1. YAuLi in Cm: OFR2 V/N 20.1 A^3/atom
2. AgAuSn in F-43m: SevenNet-0 (machine-learned potential) V/N 23.4 A^3/atom
3. BaAu2O2 in I41/amd: HSE06 V/N 19.4 A^3/atom
4. GaAl2P2As in I-4m2: GFN1-xTB (tight binding) V/N 21.8 A^3/atom
5. Rb3RhH6 in Fm-3m, uniaxial [110] strain of -2.4%: MACE-MPA-0 (machine-learned potential) V/N 15.9 A^3/atom
6. Co4HfV3 in Im-3m: r2SCAN-L V/N 13.1 A^3/atom
7. Mn6FeCoNi4 in I4/mmm: MEAM (force field) V/N 11.7 A^3/atom
8. TiMoCSi in Pmm2: HSE06 V/N 13.1 A^3/atom
9. Li2AgSn in Fm-3m: HSE06 V/N 17.1 A^3/atom; vs experiment: volume = 17.68 Å³/atom (diffraction)
10. RuMo2Al in Ama2: r²SCAN V/N 14.7 A^3/atom
11. Ba2FeInO6 in Fm-3m: r²SCAN (remark: not the ground state) V/N 13.1 A^3/atom
12. RbTlIn2Cl4 in P2/m, ε_biax = +1.2% in the (010) plane: PET-OMAD-S (machine-learned potential) V/N 32.4 A^3/atom
13. SrYNO in P4/mmm: r²SCAN V/N 15.9 A^3/atom
14. Ba2Mg2Sb2O in P63/mmc: PBEsol V/N 27.8 A^3/atom
15. Ca2PSb2 in Immm: r2SCAN+SOC V/N 26.2 A^3/atom
16. WRu3C4 in R3m: SevenNet-l3i5 (machine-learned potential) V/N 12.0 A^3/atom
17. Ca2MgTe3 in P-3m1: r²SCAN V/N 30.4 A^3/atom
18. ordered MoS0.25Te1.75 in P3m1, uniaxial [0001] strain of -2%: rVV10 V/N 25.0 A^3/atom
19. B2CS in I-42d: sX-LDA V/N 8.5 A^3/atom
20. TaTi5C3 in P31m: PBEsol V/N 12.9 A^3/atom
21. ordered Hf0.5Ti0.5Te2 in P2/m: r2SCAN+rVV10 V/N 29.0 A^3/atom
22. Nb2MoCo in P4/mmm, uniaxial [001] strain of +3.6%: SevenNet-l3i5 (machine-learned potential) V/N 16.1 A^3/atom
23. AuCuGa2TeSe3 in Cm: PBEsol V/N 24.1 A^3/atom
24. MgPSe in Pmn21: r²SCAN V/N 21.1 A^3/atom